formula; space group; system; functional; result; experiment
AgBaP; P6_3/mmc; gap: HSE06, wavelength: 589, thickness: 500; r2SCAN; calculated Kane energy parameter of the lowest vertical band-to-band transition 6.71 eV; -
TaYO4; Cmc2_1; -; r2SCAN; volume 13.1 A^3/atom; TaYO4 (P2/c): volume = 12.25 Å³/atom (diffraction)
MgCd5Zn2; Amm2; -; r2SCAN; "solar-weighted absorptance of a planar surface 14 %; −ε′/ε″ (532 nm) 2.36; reflectivity at 532 nm 87 %; luminous transmittance in daylight (10 nm film) 13 %; variation of reflectance R with polarisation at 532 nm 2 points"; -
Li2WO4; I41/amd; -; r2SCAN; "phonon mean-free-path at a normalised accumulated thermal conductivity of 0.5 at 300 K (Peierls–Boltzmann equation, r²SCAN) 45.1 nm; relative weight of four-phonon processes in the scattering of heat-conducting phonons at 300 K (r2SCAN Boltzmann transport) 6 %"; -
Zr2NaCS2; P-3m1; -; PBEsol; line resistivity at 8 nm linewidth and 300 K (square cross-section) 33.1 μΩ-cm; -
Zr5Cs10AsF27; Cm; -; r2SCAN; net spin moment 0.00 μB per atom; -
AcBiTe; I4/mmm; -; PBEsol; formation energy from the elements -1.22 eV atom⁻¹; -
AgCuI2; P4/nmm; -; optB86b-vdW; formation energy from the elements -0.14 eV atom⁻¹; -
AlSn2TaO6; P-31c; -; HSE06; calculated energy band gap 3.46 eV; -
Zn3Se2Br2; P-4m2; -; r²SCAN+rVV10; "crystal density 4.87 g/cc; formation energy with respect to competing phases 4 meV atom⁻¹; cohesive energy 2.82 eV atom⁻¹"; -
YGeB; I4_1md; -; a learned potential, Reuss's bound at 300 K, on a structure that the potential relaxed and DFT didn't; K_R (300 K, MLIP) 116.9 GPa; -
RbAsF6; R-3; -; r²SCAN, of the electrons alone, at long wavelengths; "birefringence 0.011; optical index n 1.421"; -